## BaTiAs2O8 (space group No. 147)
DFT-PBEsol results
shear modulus (Hill average): 30.14 GPa
Young's modulus (Hill average): 72.86 GPa
elastic constant C11: 84.59 GPa
elastic constant C12: 8.18 GPa
elastic constant C13: 30.94 GPa

## Sc2InAlN4 (space group No. 10)
SG4 results
shear modulus (Hill average): 131.0 GPa
Young's modulus (Hill average): 326.2 GPa
Poisson's ratio (Hill average): 0.245
longitudinal speed of sound in a polycrystal: 8.395 km/s
transverse speed of sound in a polycrystal: 4.879 km/s

## LaMgGa2Al (space group No. 119)
PET-OMat-S (machine-learned potential) results
shear modulus (Hill average): 39.26 GPa
Young's modulus (Hill average): 97.09 GPa
elastic constant C11: 106.7 GPa
elastic constant C12: 36.74 GPa
elastic constant C13: 42.72 GPa
elastic constant C33: 95.14 GPa

## Ga5N2PAs2 (space group No. 160)
PET-OMat-S (machine-learned potential) results
shear modulus (Hill average): 42.58 GPa
Young's modulus (Hill average): 108.7 GPa
elastic constant C11: 131.2 GPa
elastic constant C12: 52.46 GPa
elastic constant C13: 45.33 GPa
elastic constant C33: 185.4 GPa

## Pt3Ni2Ag (space group No. 123)
EAM (force field) results
shear modulus (Hill average): 51.00 GPa
Young's modulus (Hill average): 140.3 GPa
elastic constant C11: 294.4 GPa
elastic constant C12: 135.4 GPa
elastic constant C13: 165.4 GPa
elastic constant C33: 195.5 GPa

## B20 CoSi (space group P213)
DFT-r2SCAN results
shear modulus (Hill average): 133.1 GPa
Young's modulus (Hill average): 338.6 GPa
elastic constant C11: 420.2 GPa
elastic constant C12: 161.0 GPa
elastic constant C44: 135.5 GPa
Poisson's ratio (Hill average): 0.272
measured: C11 345.3 GPa (single crystal, 300 K), C12 133.2 GPa (single crystal, 6.5 K, sound velocities), C44 115.9 GPa (single crystal, 300 K)

## Ba4Ge3O10 (space group No. 139)
DFT-PBEsol results
shear modulus (Hill average): 74.29 GPa
Young's modulus (Hill average): 187.3 GPa
elastic constant C11: 223.6 GPa
elastic constant C12: 90.83 GPa
elastic constant C13: 83.04 GPa

## Mg2Y (space group No. 139)
PET-OMAD-S (machine-learned potential) results
remark: doubtful: it relaxed to a cell whose proportions differ from the given one's by over 8%
shear modulus (Hill average): 21.50 GPa
Young's modulus (Hill average): 54.10 GPa
elastic constant C11: 55.48 GPa
elastic constant C12: 21.76 GPa
elastic constant C13: 33.22 GPa
elastic constant C33: 48.21 GPa

## ScSiTe3 (space group No. 162)
PET-OMat-S+D3(BJ) (machine-learned potential) results
shear modulus (Hill average): 20.31 GPa
Young's modulus (Hill average): 49.00 GPa
elastic constant C11: 77.47 GPa
elastic constant C12: 18.37 GPa
elastic constant C13: 10.56 GPa
elastic constant C33: 35.85 GPa

## WMoRu5Ir (space group No. 38)
SevenNet-0 (machine-learned potential) results
shear modulus (Hill average): 70.47 GPa
Young's modulus (Hill average): 196.8 GPa
Poisson's ratio (Hill average): 0.396
longitudinal speed of sound in a polycrystal: 5.399 km/s
transverse speed of sound in a polycrystal: 2.240 km/s
elastic Debye temperature: 309.8 K

## Sr4N2ClI (space group R-3m)
DFT-PBEsol results
shear modulus (Hill average): 29.99 GPa
Young's modulus (Hill average): 74.91 GPa
elastic constant C11: 96.35 GPa
elastic constant C12: 30.38 GPa
elastic constant C13: 26.62 GPa

## CdHgZn3S5 (space group No. 160)
PET-OMAD-S (machine-learned potential) results
shear modulus (Hill average): 24.52 GPa
Young's modulus (Hill average): 65.60 GPa
elastic constant C11: 97.12 GPa
elastic constant C12: 50.99 GPa
elastic constant C13: 46.72 GPa
elastic constant C33: 125.7 GPa